Formula	Symmetry	System	Functional	Result	experimental value
Al7 Fe3 N10	R3m, no. 160	-	r2SCAN meta-GGA	shear modulus G 104 GPa; Young's modulus E 266 GPa	-
Ba4YBi2TaO12	R3	-	the Bethe-Salpeter equation (on r²SCAN's bands, from G0W0's gap)	calculated E_opt (lowest bright exciton, QP gap from G0W0) 2.44 eV	-
Be1 Mg1 O8 Ti2 V2	C2221, no. 20	gap: HSE06, wavelength: 589, thickness: 30	r²SCAN+U with independent particles and HSE06's gap	variation of the optical absorption onset with polarisation 0.02 eV; α(589 nm) 0.00 per μm; theoretical maximum solar cell efficiency for a film 30 nm thick 11.2 %; high-frequency dielectric constant ε∞ in the independent-particle approximation 6.04	-
ErIrBe4	F-43m	(110) surface	r2SCAN meta-GGA	γ_surf 2.10 J/m2	-
CsReO4	Pnma	-	r²SCAN+rVV10	ρ 5.46 g/cm³; signed distance to the hull of all other phases (positive above) -194 meV atom⁻¹; atomization energy per atom 5.37 eV/atom	density 4.99 g/cm³ (orthorhombic H0_4)
K1 P2 S6 Sb1	P1, no. 1	(10-1) face	r2SCAN meta-GGA	γ_surf 0.09 J/m2	-
B1 F7 S1	R3, no. 146	-	r²SCAN+rVV10	bulk modulus 7 GPa	-
Ca2Ta2O7	P21	-	r2SCAN meta-GGA	ρ 6.55 g/cm³; signed distance to the hull of all other phases (positive above) -9 meV atom⁻¹; atomization energy per atom 6.96 eV/atom	-
Hf1 N2 Y1	Fd-3m, no. 227	-	r²SCAN, for the best-conducting or the mean polarisation	lowest plasmon energy ħω_p (highest-conductivity or averaged polarization) 2.53 eV	-
Cd1 Cs1 Sm1 Te3	Cmcm, no. 63	-	r²SCAN+rVV10	E_form -1.31 eV/atom	-
HfGeTe	P4/nmm	-	r²SCAN+D4	bulk modulus 99 GPa	-
Li5 O5 Sb1	C2/m, no. 12	-	PBE0	average volume per atom 9.6 A^3/atom	volume 9.64 Å³/atom (diffraction)
Ga4 P4 S1 Zn1	R3m, no. 160	-	HSE06 hybrid DFT	E_form -0.59 eV/atom	-
rhombohedral LaOF	R-3m	-	r2SCAN meta-GGA	average volume per atom 15.9 A^3/atom	volume 15.96 Å³/atom (diffraction)
YAsO3	P41212	-	HSE06 hybrid DFT	calculated Eg (direct) 4.39 eV; calculated energy gap including spin-orbit interaction 4.37 eV	-
ordered Cs2Te1.5S1.5	P1, no. 1	(1-10) face	r²SCAN+rVV10	γ_surf 0.27 J/m2	-
F6 Li3 U1	P21/m, no. 11	-	r²SCAN+U	ρ 5.87 g/cm³; signed distance to the hull of all other phases (positive above) 51 meV atom⁻¹	-
C1 Ca4 Nd2 O1 Pb2	P4/mmm, no. 123	-	r2SCAN meta-GGA	E_form -1.14 eV/atom	-
N4 Nb2 O1 Zr1	Cmc21, no. 36	-	SCAN	E_form -1.66 eV/atom	-
Os3 Se4 Te2	Pbca, no. 61	-	HSE06 hybrid DFT	calculated band gap Eg 0.26 eV	-
In11 N12 Y1	Cm, no. 8	-	a fit to the RPA's screening (on r²SCAN's bands)	range-separation parameter μ 1.30 Å⁻¹	-
Cs3 F2 O6 Sc1 Si2	P-3m1, no. 164	-	r2SCAN meta-GGA	E_form -3.01 eV/atom	-
CdNiPtO4	Imma	temperature: 300, grain: 50	Boltzmann equation in PET-OMat, on a structure that the potential relaxed and DFT didn't	average lattice thermal conductivity at room temperature for a grain size of 50 nm (BTE, machine-learning potential) 5.58 W m⁻¹ K⁻¹	-
S2 Se1 Sr1 Zr1	Pnma, no. 62	-	r²SCANh	average volume per atom 24.8 A^3/atom	-
BaWNF5	Pmn21	-	HSE06 hybrid DFT	average volume per atom 15.2 A^3/atom	-
Au2 Mg1 O4	C2221, no. 20	-	r2SCAN meta-GGA	shear modulus G 48 GPa; Young's modulus E 127 GPa	-
Al1 Zn3	R-3m, no. 166	-	r2SCAN meta-GGA	average volume per atom 14.7 A^3/atom	-
K4LiAlO4	Pbca	-	r2SCAN meta-GGA	net magnetic moment μ 0.00 Bohr magnetons per atom	-
K1 O3 Te1	Fm-3m, no. 225	(111) face	r2SCAN meta-GGA	γ_surf 0.41 J/m2	-
Sc1 Se2 Y1	Fd-3m, no. 227	-	r2SCAN meta-GGA	net magnetic moment μ 0.00 Bohr magnetons per atom	-
As1 N3 Zn2	Imm2, no. 44	temperature: 300	Boltzmann equation in r²SCAN	mean phonon thermal conductivity at room temperature calculated with the r2SCAN functional 41.5 W m⁻¹ K⁻¹; lattice thermal conductivity along the least conductive direction at room temperature (BTE, r2SCAN) 37.56 W m⁻¹ K⁻¹; lattice thermal conductivity anisotropy ratio κ_max/κ_min at room temperature (BTE, r2SCAN) 1.22; average relative linewidth ⟨Γ/ω⟩ at room temperature from the r2SCAN phonon Boltzmann equation 0.81 %; relative coherence contribution to the lattice thermal conductivity at room temperature (BTE, r2SCAN) 0.49 %	-
AlAsO4	P-1	-	r2SCAN meta-GGA	shear modulus G 161 GPa; Young's modulus E 396 GPa	-